Computed values

At the DFT-r2SCAN level, Zr2V2C3 (C2/m) shows a mean atomic volume of 12 Å³ per atom.

At the DFT-r2SCAN level, CsKCuPO4 (P212121) shows a mean atomic volume of 17 Å³ per atom.

According to DFT-r2SCAN, half-Heusler YAuSn (F-43m) has a mean atomic volume of 25 Å³ per atom. Experimentally, YAuSn (P63mc) has a volume of 22.87 Å³/atom (diffraction).

At the r2SCAN+rVV10 level, RaHfN2 (R-3m) shows a mean atomic volume of 16 Å³ per atom.

At the DFT-r2SCAN level, FeNi3 (I4/mmm) shows a mean atomic volume of 11 Å³ per atom. Experiment gives FeNi3 (Pm-3m) a volume of 11.14 Å³/atom (diffraction).

According to r2SCAN+U, Cu2Ti5O11 (C2/m) has a mean atomic volume of 13 Å³ per atom.

According to DFT-r2SCAN, TlCu6Pd25S14 (Pm) has a mean atomic volume of 16 Å³ per atom.

According to DFT-r2SCAN, Na3MnCr3S8 (R-3m) has a mean atomic volume of 19 Å³ per atom.

According to DFT-r2SCAN, Ti2RuCu2 (I4/mmm) has a mean atomic volume of 14 Å³ per atom.

At the DFT-r2SCAN level, Cu3Au-type Pt3Sn shows a mean atomic volume of 16 Å³ per atom. In experiments on it, the volume is 16.00 Å³/atom (diffraction).

At the r2SCAN+rVV10 level, Sr8Sn8HF31 (P1) shows a mean atomic volume of 16 Å³ per atom.

According to DFT-r2SCAN, PtZr4C2Cl3 (C2/m) has a mean atomic volume of 18 Å³ per atom.

At the r2SCAN+rVV10 level, AlZr2Se2 (I4/mmm) shows a mean atomic volume of 20 Å³ per atom.

At the DFT-r2SCAN level, Ca2NbSbO7 (Ima2) shows a mean atomic volume of 13 Å³ per atom.

At the DFT-r2SCAN level, ZnGa2SiAs4 (P-42m) shows a mean atomic volume of 22 Å³ per atom.

According to DFT (LDA), Ti2Ni4Pd5Al (P4/mmm) has a mean atomic volume of 13 Å³ per atom.

At the r2SCAN+rVV10 level, NaGaSe2 (I-42d) shows a mean atomic volume of 26 Å³ per atom.

At the DFT-r2SCAN level, LaZr2Si (P42/n) shows a mean atomic volume of 24 Å³ per atom.

At the DFT-r2SCAN level, MgBeAl2Si2N6 (Cm) shows a mean atomic volume of 10 Å³ per atom.

According to r2SCAN+rVV10, NaGaGeSe4 (I-4) has a mean atomic volume of 26 Å³ per atom.

At the r2SCAN+rVV10 level, KPtCu (P4/nmm) shows a mean atomic volume of 23 Å³ per atom.

According to DFT-r2SCAN, MgAu2HfO4 (Pbcn) has a mean atomic volume of 14 Å³ per atom.

According to DFT-r2SCAN, Hf32O15N32 (P1) has a mean atomic volume of 13 Å³ per atom.

According to DFT-r2SCAN, Sr5BiP2F (I4/mcm) has a mean atomic volume of 29 Å³ per atom.

At the DFT-r2SCAN level, FeAs3 (C2/c) shows a mean atomic volume of 18 Å³ per atom.

According to r2SCAN+U, Ca3BeV12O32 (P1) has a mean atomic volume of 13 Å³ per atom.

According to DFT-PBEsol, TbCu2Al (Fm-3m) has a mean atomic volume of 16 Å³ per atom.

According to DFT-r2SCAN, Ca6HfS8 (Fm-3m) has a mean atomic volume of 24 Å³ per atom.

At the r2SCAN+U+rVV10 level, Cu2TaO4Cl (P-1) shows a mean atomic volume of 13 Å³ per atom.

According to r2SCAN+U+rVV10, NaGdTi16Ge14O48 (R3) has a mean atomic volume of 13 Å³ per atom.

According to DFT-r2SCAN, Tl2TeO3 (Pban) has a mean atomic volume of 21 Å³ per atom. In experiments on it, the volume is 20.07 Å³/atom (diffraction).

According to DFT-r2SCAN, MoO3 (P2_12_12_1) has a mean atomic volume of 15 Å³ per atom. Experiment gives MoO3 (Pnma) a volume of 12.68 Å³/atom (293 K, diffraction).